Formula; Symmetry; Case; Method; Remark; Result; experiment
Cr3C2; Cmcm, #63; uniaxial strain ε = +1.2% along [010]; DFT-r2SCAN; -; average volume per atom 8.9 A^3/atom; unstrained Cr3C2 (Pnma): volume = 9.02 Å³/atom (diffraction)
Al8C2S7O; Cm; +1.5% biaxial strain in the (010) plane, other dimensions held; DFT-HSE06; -; "calculated direct band gap 3.108 eV; E_strained − E_unstrained 3.296 meV/atom; mean in-plane stress (negative in compression) 1.979 GPa"; -
Ni2CuIn4; R-3m, #166; constrained to the Ni2CuSn4 lattice; MACE-MPA-0 (machine-learned potential); -; bulk modulus B_0 72 GPa; -
Zn2Mg3S4Se; R3m; -; mBJ; -; harmonic average of the effective mass of holes over crystal directions 0.863 m₀; -
MnFe2Al; P4/mmm, #123; constrained to the MnFe2Ga lattice; DFT (LDA); -; "DOS near E_F (about ±0.2 eV) 0.960 states/eV per atom; Fermi-surface average of v_F 2.858 10⁵ m/s; spin polarisation in the vicinity of the Fermi level -4.50 %; largest single-site spin moment (m_max) 1.944 Bohr magnetons; MCA energy (positive for easy-axis anisotropy) -0.017 meV/atom; MCA energy density (+ easy axis, − easy plane) -0.240 MJ/m³"; -
SnZnSe2; I-42d, #122; -; DFT-r2SCAN; doubtful: it relaxed to a cell whose proportions differ from the given one's by over 8%; ΔH_f -0.44 eV atom⁻¹; -
Bi6O8Te; R-3; -; DFT-HSE06; -; "energy at which optical absorption first reaches 10 per micrometre 2.945 eV; spectral reflectance at 589 nm 21.66 %; n at 589 nm 2.741; k (589 nm) 0.000; n at 193 nm 1.801; k (193 nm) 1.542"; -
wurtzite GaP; -; under +2.25% shear between [1-100] and [11-20]; DD-r2SCANH; -; calculated direct band gap 2.132 eV; GaP (P63mc): band gap = 2.19 eV (nanostructure, film, 10 K, photoluminescence excitation)
Ti5Al2C3; R-3m, #166; uniaxial strain ∥ [11-20]: +2%, transverse dimensions constant; vdW-DF-cx; -; DOS near E_F (about ±0.2 eV) 0.343 states/eV per atom; -
Sr2MgSe3; Immm, #71; -; SCAN+rVV10; -; average volume per atom 27.1 A^3/atom; -
GdCo2Ge2; I4/mmm; +1.5% shear strain between [001] and [100]; DFT-r2SCAN; doubtful: the result may have an error that comes from the set-up or the analysis; largest single-site spin moment (m_max) 7.157 Bohr magnetons; -
AuCu2Mg; I-4m2, #119; -; BEEF-vdW; -; ΔH_f -0.21 eV atom⁻¹; -
Ni3CoInBi; P-6m2; -; PET-OMat-S (machine-learned potential); -; ΔH_f 0.18 eV atom⁻¹; -
AuNiP; P4/nmm; on the lattice of RhNiP; HSEsol; -; DOS near E_F (about ±0.2 eV) 0.407 states/eV per atom; -
ordered Hf1.5Ti1.5Ir; R32, #155; -; PBEsol+SOC; -; DOS near E_F (about ±0.2 eV) 1.201 states/eV per atom; -
Mn2FeInN; P4/mmm; -; SCAN; doubtful: it relaxed to a cell whose proportions differ from the given one's by over 8%; average volume per atom 12.8 A^3/atom; -
AlHf2NbO8; I-4m2, #119; -; mBJ; -; average electron effective mass 1.50 m₀; -
zircon-type ScVO4; -; uniaxial strain ε = -1.2% along [001]; r2SCANh; -; calculated bandgap 3.99 eV; unstrained ScVO4 (I41/amd): optical gap = 3.49 eV (77 K, lowest band of the luminescence excitation spectrum)
Hf4AuGeC2; P-6m2; +1.5% biaxial strain in the (0001) plane; DFT-PBEsol; -; average volume per atom 16.1 A^3/atom; -
PtCo3Al; Imm2, #44; -; DFT-PBEsol; -; bulk modulus B_0 213 GPa; -
ZrTiMoCo; P4mm, #99; -; PET-OMat-S (machine-learned potential); -; lowest zone-centre optic mode frequency (negative when imaginary) 101.7 1/cm; -
YAu3Si2; P6/mmm, #191; -; AM05; -; average volume per atom 18.2 A^3/atom; -
LaCuInGa2; Imm2; -; PET-OMat-S (machine-learned potential); -; ΔH_f -0.49 eV atom⁻¹; -
Sr2Mn4SnSi3; Amm2, #38; -; PET-OMat-S (machine-learned potential); -; average volume per atom 19.0 A^3/atom; -
TaW3S5Se3; Cm, #8; (100) biaxial strain, ε = -1%; r2SCAN+D3(BJ); -; "DOS near E_F (about ±0.4 eV) 0.254 states/eV per atom; E_strained − E_unstrained 3.406 meV/atom; mean in-plane stress (negative in compression) -2.790 GPa"; -
KBiN2; Fd-3m, #227; constrained to the KTaN2 lattice; DFT-HSE06; -; calculated bandgap 0.48 eV; -
Hf5TiC2N4; C2/m, #12; +1.5% biaxial strain parallel to (001), zero out-of-plane strain; DFT-PBEsol; -; "DOS near E_F (about ±0.4 eV) 0.286 states/eV per atom; E_strained − E_unstrained 10.55 meV/atom; mean in-plane stress (negative in compression) 9.705 GPa"; -
Rh8FeCo; Cmmm; -; DFT-r2SCAN; -; "a 3.805 Å; b-axis lattice constant 18.58 Å; c 3.806 Å; calculated density 11.58 g cm⁻³; mean nearest-neighbour distance 2.631 Å"; -
SrZrP2O8; P-3m1; -; DFT-r2SCAN; -; harmonic average of the effective mass of holes over crystal directions 2.240 m₀; -
FePt2Ga; I4/mmm; -1% uniaxial strain along [001]; PET-OMat-S (machine-learned potential); -; average volume per atom 14.4 A^3/atom; -
O1-NiO2; P-3m1; +3.38% shear strain between [11-20] and [1-100]; TM; doubtful; average electron effective mass 0.84 m₀; -
MnVB6; Cm, #8; -; DFT-PBEsol; -; magnetization M 0.09 Bohr magnetons per atom; -